DFT (PBE) predicts that orthorhombic ordered Cd₀.₈Zn₀.₂Se₀.₄Te₀.₆ in Imm2, #44 has a cell volume per atom of 32.4 Å3/atom. DFT (PBEsol) predicts that hexagonal WO₃ in P6/mmm, #191 (1.5 GPa) has a calculated bandgap energy of 0.59 eV. In experiments on WO3 (hexagonal, P6/mmm), the optical gap is 3.17 eV (nanostructure, hydrothermal nanosheet film grown with 20% ethanol, UV-Vis Tauc plot). DFT (PBE) gives cubic Fe in Fm-3m, #225 (remark: doubtful) a C44 of 249.5 GPa, a ν (Hill average) of 0.246, an isotropic aggregate V_P of 7.655 km/s, a transverse sound velocity v_t of the polycrystalline aggregate of 4.440 km/s and an elastic-constant Debye temperature T_D of 674.2 K. In experiments on Fe (Im-3m), the longitudinal speed of sound is 5.81 km/s (polycrystal, 300 K), the transverse speed of sound is 3200 m/s, or 3.2 km/s and the Debye temperature is 453 K (calorimetric, fit to whole heat capacity curve). In experiments on Fe (α, bcc, Im-3m), the Poisson's ratio is 0.28. DFT (PBEsol) gives CsCl-type RbI in Pm-3m (+2% biaxial strain in the (001) plane) an energy difference ΔE with respect to the unstrained lattice of 2.932 meV atom⁻¹ and a mean in-plane stress (negative in compression) of 0.632 GPa. DFT-LDA gives tetragonal ordered BaIn₀.₅Ga₀.₅O₂F in I4/mmm, #139 a density ρ of 6.929 g cm⁻³, an average nearest-neighbor distance of 2.146 angstrom, a lattice parameter along the a axis of 5.682 angstrom, a lattice parameter c of 8.331 angstrom and a mean distance d_avg of the 6 nearest atoms from the In site of 2.107 angstrom. Stillinger-Weber (force field) predicts that monoclinic Zn₄Hg₂SeSTe₄ in C2, #5 has a bulk elastic modulus of 58 GPa. rigid-ion Morse (force field) predicts that orthorhombic ordered Si₀.₇₅Ge₀.₂₅O₂ in Cmmm, #65 has a cell volume per atom of 8.6 Å3/atom. PET-OMat-S (machine-learned potential) predicts that orthorhombic TaSiCSn in Pmm2, #25 has an enthalpy of formation of 0.53 eV atom⁻¹. DFT (PBE) predicts that hexagonal epsilon-NbN (initial space group P63/mmc, form 1) has a cell volume per atom of 10.8 Å3/atom. In experiments on NbN (Fm-3m), the volume is 10.57 Å³/atom (diffraction). DFT (PBEsol) gives trigonal Fe₃Co₂Mn in P-3m1, #164 a cell volume per atom of 10.9 Å3/atom. DFT-LDA gives trigonal La₂O₃ in P-3m1, #164 ((10-10)-plane biaxial strain: -2.4%) a lowest zone-center optical phonon frequency (negative if imaginary) of 111.8 cm-1. DFT (r2SCAN) gives an isolated sheet of Bi₂Te₂Se (biaxially strained in plane by -0.75%) an effective mass of electrons of 0.11 m0. DFT (r2SCAN) predicts that Sr3Tc2O8 in R-3m has an enthalpy of formation of -2.30 eV atom⁻¹. DFT (PBE) predicts that monoclinic Co₂Pt₂PdNi in C2/m, #12 (3 GPa) has a calculated bandgap energy of 0.00 eV. DFT-LDA gives 6H-SiC (initial space group P63mc, form 2) (remark: doubtful: it includes the strain energy of another functional's geometry) an energy per atom referenced to form 1 in space group P63mc of -0.23 meV atom⁻¹. DFT (PBEsol) gives orthorhombic CdZn₂O₃ in Imm2, #44 (+1.5% (001) biaxial strain, out-of-plane dimension fixed) (remark: doubtful: the gap is so narrow that the bands may be crossed or inverted) a calculated bandgap energy of 0.08 eV. r²SCAN+rVV10 gives orthorhombic ordered SnS₀.₅Se₀.₅ in Pmn2₁, #31 an effective mass of electrons of 0.24 m0. DFT (PBE) gives Zn2SeTe in R-3m (remark: doubtful: it includes the strain energy of another functional's geometry) an enthalpy of formation of -0.27 eV atom⁻¹. DFT-LDA gives Hf3ZrN4 in C2/m (C2/m order with 46% unlike pairs) a mean density of states in a window of roughly ±0.4 eV centred on E_F of 0.281 states/eV per atom. rigid-ion Morse (force field) gives rutile GeO2 in P42/mnm (+1.6% uniaxial strain along [100]) a cell volume per atom of 9.5 Å3/atom. Measurements on unstrained GeO2 (P42/mnm) find a volume of 9.22 Å³/atom (diffraction). MACE-MPA-0 (machine-learned potential) gives ZrW in Cmmm (on the lattice of ZrTa) (remark: doubtful: it relaxed to a cell whose proportions differ from the given one's by over 8%) a bulk elastic modulus of 137 GPa. PET-OMat-S (machine-learned potential) gives monoclinic Co₃Pd₄Ni₃ in Cm, #8 a cell volume per atom of 12.8 Å3/atom. DFT (PBE) predicts that rhombohedral KYS₂ in R-3m, #166 has a lattice parameter along the a axis of 4.051 angstrom, a lattice parameter c of 22.09 angstrom, a density ρ of 3.047 g cm⁻³, an average nearest-neighbor distance of 2.880 angstrom, a min. K–1NN distance of 3.210 angstrom and a first-shell K bond distance (max.) of 3.210 angstrom. As measured, KYS2 (R-3m) has a = 4.022, c = 21.85 Å (α-NaFeO2 type). DFT (PBE) gives cubic CdTe ((001)-plane biaxial strain: -2.4%) an energy difference ΔE with respect to the unstrained lattice of 5.524 meV atom⁻¹ and a mean in-plane stress (negative in compression) of -0.966 GPa. SevenNet-l3i5 (machine-learned potential) gives Y3TiN4 in Pm-3m a bulk elastic modulus of 190 GPa. AM05 predicts that ZrSi5N8 in Pm (remark: doubtful: it includes the strain energy of another functional's geometry) has an enthalpy of formation of -1.20 eV atom⁻¹. SevenNet-0 (machine-learned potential) gives Al4PN2Sb in P3m1 a G_H of 22.02 GPa, a polycrystalline Young's modulus (Hill) of 60.22 GPa, a C11 of 104.1 GPa, a C12 of 46.32 GPa, a C13 of 65.54 GPa and a C33 of 131.2 GPa. revTPSS predicts that lithium niobate-type TiFeO₃ (remark: doubtful) has a mean density of states in a window of roughly ±0.2 eV centred on E_F of 0.211 states/eV per atom and a spin polarization near the Fermi level of -100 %. rigid-ion Morse (force field) predicts that cubic MgO in Fm-3m, #225 ((111)-plane biaxial strain: +1.5%) has an energy difference ΔE with respect to the unstrained lattice of 4.432 meV atom⁻¹ and a mean in-plane stress (negative in compression) of 4.847 GPa. HSE03 gives HfSiO4 in Cmmm a calculated bandgap energy of 3.27 eV. In experiments on HfSiO4 (amorphous), the band gap is 6.0 eV. DFT (r2SCAN) gives monoclinic ScBiNi₂O₆ in C2, #5 a largest local magnetic moment (spin contribution) of 1.640 μ_B. DFT (PBE) gives orthorhombic WMo₂Si₆ in C222, #21 (+2% axial strain in the [100] direction) a cell volume per atom of 13.8 Å3/atom.